Computed values

| Compound | Symmetry | Case | Functional | Remark | Result | experiment |
|---|---|---|---|---|---|---|
| Sc₈P₄SeS₃ | Fmm2, No. 42 | - | HSE | - | ΔEf -1.9 eV/atom | - |
| Sc₂PbZrO₆ | Pmn2₁, No. 31 | neutral Zr vacancy defect (v_Zr), 40-atom supercell, referenced to the pure elements | HSE | - | E_f 11.1 eV | - |
| W2MoSiC4 | P3m1 | B substituting for C (next to 3 Mo and 1 W), 1 in 16 | r2SCAN+SOC | - | DOS within ~0.4 eV of EF 0.451 states/eV per atom | - |
| Zr2VFe3 | R-3m | Cu substituting for Fe, 1 in 12 | GGA-PBEsol | - | DOS within ~0.4 eV of EF 1.015 states/eV per atom; near-EF spin polarization -14.13 %; total spin magnetic moment of the cell 4.436 Bohr magnetons; maximum atom-resolved spin moment 0.876 Bohr magnetons | - |
| YAgS₂ | P-42₁m, No. 113 | - | HISS | - | calculated band-gap energy 2.7 eV | - |
| HfTi₆Sn₄ | R-3m, No. 166 | neutral Hf vacancy defect (v_Hf), 44-atom supercell, referenced to the pure elements | r2SCAN+SOC | doubtful: it includes the strain energy of another functional's geometry | E_f 2.2 eV | - |
| Nb₄Mo | I4/m, No. 87 | (110) facet, 10.3 Å thick film | r²SCAN | - | mean nearest-neighbour distance 2.711 Å; height difference between the highest and lowest nuclei in the film 8.843 Å; minimum interatomic distance 2.585 Å | - |
| SnGeIn₄Se₈ | R3m, No. 160 | neutral Ge on the Se site (Ge_Se) (next to 3 In and 1 Sn), 28-atom supercell, referenced to the pure elements | r²SCAN | doubtful: it includes the strain energy of another functional's geometry | E_f 1.1 eV | - |
| La₂AuGe | Fm-3m, No. 225 | - | HSE | - | calculated band-gap energy 0.0 eV | - |
| Rh₂Ni₂AsP | P4mm, No. 99 | Bi replacing As (Bi_As), 1 in every 4 substituted | AM05 | - | DOS within ~0.4 eV of EF 0.271 states/eV per atom | - |
| TiIrO₄ | - | slab cut parallel to the (110) plane, thickness ≈ 9 Å, indexed as {100} in the underlying tetragonal cell | HSE12s | doubtful | calculated band-gap energy 0.3 eV | - |
| Sc₄HfAl₂ | R-3m, No. 166 | - | HISS | - | DOS within ~0.2 eV of EF 0.610 states/eV per atom | - |
| NiAs-type ZrTe | P6₃/mmc, No. 194 | - | DFT-LDA | - | cell volume per atom 23 Å³/atom | volume 22.49 Å³/atom (diffraction) |
| La6In2NO | Fm-3m | Sn substituting for In, 1 in 8 | OFR2 | doubtful: it includes the strain energy of another functional's geometry | ΔE_sub -0.7 eV | - |
| HfZr₃Ta₂W₂Si₄ | Pm, No. 6 | - | TM | doubtful: it includes the strain energy of another functional's geometry | ΔE_mix vs. Pmn21 Hf₂TaWSi₂ and Pmn21 Zr₂TaWSi₂ 0.369 meV/atom | - |
| Ag₅Cu₂ | I4/mmm, No. 139 | Au replacing Ag (Au_Ag) (site 3 of 3), 1 in every 25 substituted | GGA-PBEsol | - | ΔE_sub -0.2 eV | - |
| AgGa₄Al₃ | C2/m, No. 12 | (010) facet, 4.3 Å thick film | HSE | doubtful: it includes the strain energy of another functional's geometry | E_surf 0.7 J/m2 | - |
| RuIr2Co2 | P-3m1 | (10-10) surface, 9.2 Å film | DFT-LDA | - | DOS within ~0.2 eV of EF 1.263 states/eV per atom; near-EF spin polarization -18.33 %; maximum atom-resolved spin moment 1.843 Bohr magnetons | - |
| TiV5 | C2/m | Hf substituting for Ti, 1 in 4 | optB88-vdW | - | DOS within ~0.4 eV of EF 1.593 states/eV per atom | - |
| Rh2CuAl8 | C2/m | - | r2SCAN+SOC | - | calculated band-gap energy 0.0 eV | - |
| Ga2Sn2Bi | P4/mbm | - | r2SCAN-L | - | calculated band-gap energy 0.0 eV | - |
| Lu₂Te₃ | R-3, No. 148 | - | r²SCAN | - | calculated band-gap energy 1.3 eV | - |
| Sr₃Ir₄Sn₄ | I-42m, No. 121 | - | vdW-DF-C09 | - | DOS within ~0.4 eV of EF 0.479 states/eV per atom | - |
| BiTeSeCl₄ | P-1, No. 2 | - | vdW-DF-cx | doubtful | effective mass of electrons 5.52 mₑ | - |
| YRh₃P | I4mm, No. 107 | neutral interstitial P (Pᵢ), 25-atom supercell, referenced to the pure elements | GGA-PBEsol | - | E_f 0.3 eV | - |
| CuAl₅ | P4/mmm, No. 123 | - | r²SCAN | - | calculated band-gap energy 0.0 eV | - |
| RuCo2PtAl4 | R-3m | neutral Al-on-Pt antisite, 32-atom cell | r²SCAN | - | mean outward NN displacement Δr around the defect -0.005 Å; maximum displacement of a host atom from its unrelaxed position 0.030 Å | - |
| Y₂PdGe | P2₁/m, No. 11 | - | GGA-PBEsol | - | lowest Γ-point phonon frequency excluding acoustic modes (imaginary reported as negative) 76.51 cm⁻¹ | - |
| NaO2Cl | C2/c | (100) surface, 11.6 Å film | SevenNet-0 (machine-learned potential) | - | E_surf 0.2 J/m2 | - |
| LaPt₄Ag | F-43m, No. 216 | - | r2SCAN-L | - | DOS within ~0.4 eV of EF 0.597 states/eV per atom | - |
| ScPdP | Pnma | (010) surface, 7.6 Å film | HISS | - | ionization energy 4.4 eV | - |
| Mn₃Sn₂ | - | slab cut parallel to the (10-11) plane, ca. 9 Å thick | r²SCAN | not the ground state; doubtful: the result may owe much to the strain of another method's geometry | net magnetic moment μ 1.7 μB/atom | - |